1. monoclinic Ta₁₀W [C2/m], (001) surface plane, 18.5 Å slab: r2SCAN electronic density of states near the Fermi level (within about 0.2 eV) 1.191 states/eV per atom
2. Cs2Te3 [Immm]: PBEsol frequency of the lowest Γ-point optical mode (negative values denote imaginary frequencies) 28.37 cm^-1
3. trigonal ZrTiNb₂N₄ [P3m1], (11-20) surface plane, 4.5 Å slab: r2SCAN work function Φ 3.8 eV
4. monoclinic ZnInGeN₃ [P2₁], neutral zinc-on-germanium antisite defect, cell size N_atoms = 36: LDA (remark: doubtful: the moment doesn't fit the electron count, so bands are partly filled on this k-mesh) total spin moment ms of the cell 1.232 μB, largest single-site spin moment (m_max) 0.326 μB
5. monoclinic In₂Ga₂Se₃Te [Pm], isolated sheet, 3-layer slab: r²SCAN+D3(BJ)-ATM (remark: doubtful) E_vac − E_VBM 5.8 eV
6. cubic MgZrIrIn [F-43m]: r2SCAN average volume per atom 18 A^3/atom
7. cubic Mn₃IrSi [P2₁3]: PBEsol electronic density of states near the Fermi level (within about 0.4 eV) 1.060 states/eV per atom, spin polarization near EF 19.43 %, largest single-site spin moment (m_max) 1.946 μB; vs expt.: ordered moment = 2.92 μB (for Mn, 5 K, powder neutron diffraction)
8. tetragonal Ir₃Ga₂Al [P4/mmm], silicon dopant on a gallium site, 1 out of 8: BEEF-vdW substitution energy E_sub 0.1 eV
9. orthorhombic AuCu₅ [Cmmm]: PET-OMat-S (machine-learned potential) average volume per atom 13 A^3/atom
10. ScRhPtIn [I-4m2]: MACE-MPA-0 (machine-learned potential) bulk modulus 155 GPa
11. cubic HfS₂ [Fd-3m], (001) surface plane, 10.2 Å slab: LDA calculated lowest direct band-gap energy E_dir 0.735 eV
12. cubic Cd₄SnGeO₈ [F-43m], neutral tin monovacancy, cell size N_atoms = 56: HSE06 (remark: doubtful) calculated widest gap in the density of states around EF 1.047 eV
13. trigonal PbSi₅Ge₆ [P3m1]: SG4 electronic density of states near the Fermi level (within about 0.4 eV) 0.180 states/eV per atom
14. tetragonal Ta₅Nb₄Ru [P4/mmm], (110) surface plane, 9.1 Å slab: r2SCAN average distance from each atom to its closest neighbor 2.720 Å, film thickness t from the outermost nuclear positions 6.922 Å, minimum distance between any two atoms 2.561 Å
15. NbWRuCo5 [Pmm2], neutral W-on-Nb antisite, 32-atom cell: r2SCAN electronic density of states near the Fermi level (within about 0.4 eV) 0.783 states/eV per atom
16. tetragonal Ta₄Co₅ [I4/mmm], (100) surface plane, 4.0 Å slab: PBEsol electronic density of states near the Fermi level (within about 0.2 eV) 1.241 states/eV per atom, spin polarization near EF -49.62 %, largest single-site spin moment (m_max) 1.412 μB
17. tetragonal Pt₅Ag [P4/mmm], (110) surface plane, 3.9 Å slab: PET-MAD-S 1.6 (machine-learned potential) specific surface energy 1.9 J/m^2
18. monoclinic Ca₅CoO₆ [C2/m], neutral hydrogen interstitial defect, cell size N_atoms = 36: r2SCAN largest displacement magnitude among host-lattice atoms 0.483 Å
19. tetragonal TaIr₅Al₄ [P4/mmm]: PBEsol electronic density of states near the Fermi level (within about 0.4 eV) 0.216 states/eV per atom
20. Pt4Ni4Ge5Si3 [Cm], neutral Ge vacancy (site 3 of 4), 32-atom cell, from the pure elements: mBEEF (remark: doubtful: it includes the strain energy of another functional's geometry) formation enthalpy 1.6 eV
21. V2NbTa2C5 [I4/mmm]: r2SCAN electronic density of states near the Fermi level (within about 0.2 eV) 0.461 states/eV per atom
22. rhombohedral Y₅Sc₃Sb₈ [R-3m], neutral antimony monovacancy (next to 2 Sc and 4 Y), relative to the pure elements, supercell of 32 atoms: r2SCAN formation enthalpy 3.4 eV
23. CaMg2Ti2O7 [Imm2], neutral Ti interstitial, 24-atom cell: r2SCAN largest displacement magnitude among host-lattice atoms 0.970 Å
24. AlB2-type TiB₂, indium dopant on a titanium site, 1 out of 8: optB88-vdW (remark: doubtful: it includes the strain energy of another functional's geometry) substitution energy E_sub 6.9 eV
25. YZn3 [Pnma], (001) surface, 14.9 Å film: BEEF-vdW (remark: doubtful: it includes the strain energy of another functional's geometry) specific surface energy 1.2 J/m^2
26. Pt2Cu [P3m1], neutral Cu vacancy (next to 5 Cu and 7 Pt), 36-atom cell: r²SCAN+SOC electronic density of states near the Fermi level (within about 0.4 eV) 0.775 states/eV per atom
27. orthorhombic CaPtZn₃ [Cmcm], (110) surface plane, 10.3 Å slab: PBEsol calculated energy band gap 0.0 eV
28. orthorhombic YNiGa [Pnma], (010) surface plane, 8.5 Å slab: HSE06 (remark: doubtful: it includes the strain energy of another functional's geometry) specific surface energy 1.4 J/m^2
29. tetragonal PbSn₄S₅ [I4], (100) surface plane, 13.7 Å slab: MACE-MPA-0 (machine-learned potential) specific surface energy 0.1 J/m^2
30. monoclinic CsGaSe₂ [C2], iodine dopant on a selenium site (6-fold site), 1 out of 16: PBEsol cell length a 12.86 Å, b lattice parameter 7.603 Å, lattice parameter c 6.315 Å, avg. dopant–NN distance (2 neighbors) 2.989 Å, volume change per atom 0.827 %
31. Sc2SnS4 [P4/mmm], N substituting for S (next to 4 Sc and 2 Sn), 25% N: optB88-vdW electronic density of states near the Fermi level (within about 0.4 eV) 0.128 states/eV per atom
32. orthorhombic SrCuO₂, cadmium dopant on a copper site, 1 out of 8: PBEsol electronic density of states near the Fermi level (within about 0.4 eV) 0.215 states/eV per atom